Calculated properties

Calculations on alpha-Ge3N4 with PET-OMat-S (machine-learned potential) yield a volume per atom of 12.8 Å^3/atom.

With LDA, we obtain for LiTaO3 [Cmcm] a theoretical smallest direct gap of 3.820 eV. In experiments on LiTaO3 (R3c), the smallest direct gap is 4.9 eV (298 K).

Calculations on TaGe [Fm-3m] with PBEsol (remark: doubtful) yield a Fermi velocity averaged over the Fermi surface of 6.102 10⁵ m/s.

With AM05+U, we obtain for ordered Cd0.5Zn0.5S0.75Se0.25 [P3m1] an electron effective mass m* of 0.15 m_e.

Calculations on Ba4PdO6 [R-3c] ((10-10) biaxial strain, ε = +0.8%) with LAK yield a mh* (harmonic average over directions) of 1.494 m_e, an energy relative to the unstrained structure of 0.872 meV per atom and a mean in-plane stress (negative in compression) of 1.164 GPa.

Calculations on cubic Laves phase MgZn2 with PET-MAD-S 1.6 (machine-learned potential) yield a volume per atom of 16.0 Å^3/atom. In experiments on MgZn2 (P63/mmc), the volume is 16.23 Å³/atom (diffraction).

Calculations on KNa2Cl3 [Immm] ([100] axis strained by +3%, remaining dimensions unchanged) with AM05 yield an energy relative to the unstrained structure of 2.495 meV per atom and a σ_uniaxial (tensile > 0) of 0.979 GPa.

With PBE, we obtain for ordered InAuSb0.5AsP0.5 [Pmm2] a crystal density of 7.073 g cm⁻³, an average nearest-neighbor distance of 2.520 Å, a lattice constant a of 4.512 Å, a unit cell dimension b of 9.153 Å, a unit-cell edge length c of 5.264 Å and a mean distance d_avg of the 4 nearest atoms from the Au site of 2.544 Å.

Calculations on ordered CsSnCl1.5Br1.5 [Cm] with MACE-MPA-0 (machine-learned potential) yield a formation energy of -1.48 eV atom⁻¹.

With EAM (force field), we obtain for Ti2PdAu [Pmm2] (+0.75% uniaxial deformation along [001]) a volume per atom of 17.3 Å^3/atom.

With PET-OMAD-S (machine-learned potential), we obtain for WNb2 [P-3m1] ((0001) biaxial strain, ε = +1%) a wavenumber of the lowest-lying optical phonon at the Brillouin zone centre (negative if imaginary) of 123.4 1/cm.

With PBE+D3(BJ), we obtain for 3R-WS2 ((0001) biaxial strain, ε = -3%) a wavenumber of the lowest-lying optical phonon at the Brillouin zone centre (negative if imaginary) of 301.0 1/cm.

Calculations on VZr2TaSi4 [Pmmm] with PET-OMAD-S (machine-learned potential) yield a formation energy of -0.43 eV atom⁻¹.

Calculations on ordered InP0.5As0.5 [P-4m2] with PET-OMAD-S (machine-learned potential) yield a volume per atom of 26.8 Å^3/atom.

Calculations on B2NP [R3m] ((0001) biaxial strain, ε = -1%) with GFN1-xTB (tight binding) yield a wavenumber of the lowest-lying optical phonon at the Brillouin zone centre (negative if imaginary) of 280.9 1/cm.

Calculations on Fe [I4/mmm] ((100) biaxial strain, ε = -2%) with PBE yield a DOS near EF (about ±0.4 eV) of 1.286 states/eV per atom, a largest on-site spin moment of 1.429 Bohr magnetons and a mean in-plane stress (negative in compression) of -10.65 GPa. Experimentally, unstrained Fe (γ (fcc), Fm-3m) has an ordered moment of 0.7 μB (for Fe, approximate, metastable γ-Fe at low temperature).

Calculations on W2Mo5 [C2/m] (-1% uniaxial deformation along [001]) with LDA yield a theoretical band gap of 0.00 eV.

Calculations on MgZnSe2 [R3m] (at 4.5 GPa) with PBEsol yield a volume per atom of 22.6 Å^3/atom.

Calculations on a sheet of ordered HfSSe0.5Te0.5 with PBE yield an ionization potential (IP) of 4.93 eV.

Calculations on NbRuCo2 [Pmm2] (+1% uniaxial deformation along [100]) with PBE yield a volume per atom of 13.0 Å^3/atom.

With LDA, we obtain for Cd2GaTaP4 [Pmm2] a volume per atom of 22.5 Å^3/atom.

With PBE, we obtain for Heusler TiCo2Mn a lattice constant a of 5.839 Å, a crystal density of 7.364 g cm⁻³, an average nearest-neighbor distance of 2.528 Å, a shortest Co–X distance (X in the first shell) of 2.528 Å and a longest Co–neighbour distance in the first coordination sphere of 2.528 Å.

With PBEsol, we obtain for Mn [Im-3m] (remark: not the ground state) a net magnetic moment μ of 0.80 μB per atom.

Calculations on Ca3Mn3SiGe2 [P63/mmc] with PBE yield a largest on-site spin moment of 3.720 Bohr magnetons.